Formula, Symmetry, Method, Static dielectric constant κ, experiment
yttrium gallium garnet, Ia-3d, HSEsol, 12, static permittivity = 11.56 (microwave dielectric ceramic)
barium gadolinium niobate, I4/m, HSE, 50, static permittivity = 40 (Hakki-Coleman resonator)
KTiO(AsO4), Pna21, HSE06+D3, 18, static permittivity = 18
spinel zinc gallate, Fd-3m, B3LYP, 11, "static permittivity = 9.8 (spinel, at 9 GHz, depends on ceramic density)"
KTP-type thallium titanyl phosphate, -, revPBE, 25, -
lithium metagermanate, Cmc2₁, GGA-PBEsol, 7, "static permittivity = 6.36 (powder, Hakki-Coleman microwave resonator)"
double perovskite strontium aluminum niobate, -, r2SCAN+D4, 25, "static permittivity = 25 (ceramic, microwave frequency)"
Ba1 O5 Sm2 Zn1, Pnma, DFT-LDA, 22, "static permittivity = 18.5 (ceramic, microwave frequency (GHz))"
SmAlO3, Pnma, RPBE, 21, static permittivity = 19
Ca2AlTaO6, P21/c, r2SCAN+D3, 20, "Ca(Al0.5Ta0.5)O3 (alloy, perovskite, P21/c): static permittivity = 20 (ceramic, microwave frequency)"
CsCl-type thallium bromide, -, r2SCAN+rVV10, 37, "static permittivity = 29.8 (BCC, 300 K)"
stibnite antimony trisulfide, -, r2SCAN+rVV10, 68, static permittivity = 15 (in the basal plane)